BaNiIn4 (space group Pmma) by r²SCAN -> mean Bader basin volume V_Bader of Ba 29.3 Å3, mean Bader basin volume V_Bader of Ni 17.1 Å3, mean Bader basin volume V_Bader of In 26.7 Å3
orthorhombic MnFe2 (space group No. 63) by r²SCAN -> interband part of Im ε(ω) at a photon energy of 3 eV 12, interband part of Im ε(ω) at a photon energy of 5 eV 6.9
orthorhombic Sc2PtSe (space group No. 63) by r²SCAN -> absorptive part ε2 of the interband dielectric function averaged from 800 to 2500 nm 12
orthorhombic Sr3Mg4Ge4 (space group No. 71) by r²SCAN -> volume-specific absorption cross-section σ_abs/V of a small sphere in H₂O (400–700 nm) 7.3 μm²/μm³, volume-specific absorption cross-section σ_abs/V of a small sphere in H₂O (700–1350 nm) 1.2 μm²/μm³
Ba2Zn4Al3Sn (space group P-4m2) by r²SCAN -> reflectance trough wavelength 530 nm, reflectance at the local minimum of the reflection spectrum 52 %
La2TiP2N6 (space group R-3m) by r²SCAN -> ΔE(VB1–VB2) 0.73 eV
triclinic C18H18N4O4 (space group No. 2) by r2SCAN+rVV10 -> average volume per atom 9.0 Å^3/atom [expt.: volume = 9.46 Å³/atom (120 K, diffraction)]
Zr4NiBi2 (space group I4/mcm) by r²SCAN -> ρλ along the worst axis 35.7 ×10⁻¹⁶ Ω m²
triclinic C12H8CuN5S2 (space group No. 2) by r2SCAN+rVV10 -> ΔE(VB1–VB2) 0.04 eV
cubic TaFeRu2 (space group No. 225) by r2SCAN with spin–orbit coupling -> μ_orb of Fe (spins ∥ a) 0.074 μB, μ_orb of Ru (spins ∥ a) 0.025 μB
monoclinic BaSrSn4 (space group No. 10) by r²SCAN -> elastic modulus c44 25.1 GPa, elastic modulus c55 28.7 GPa, elastic modulus c66 28.7 GPa, elastic modulus c15 -0.2 GPa, elastic modulus c25 14.7 GPa, elastic modulus c35 -14.5 GPa
monoclinic CaInGe (space group No. 12) by r²SCAN -> average volume per atom 24.5 Å^3/atom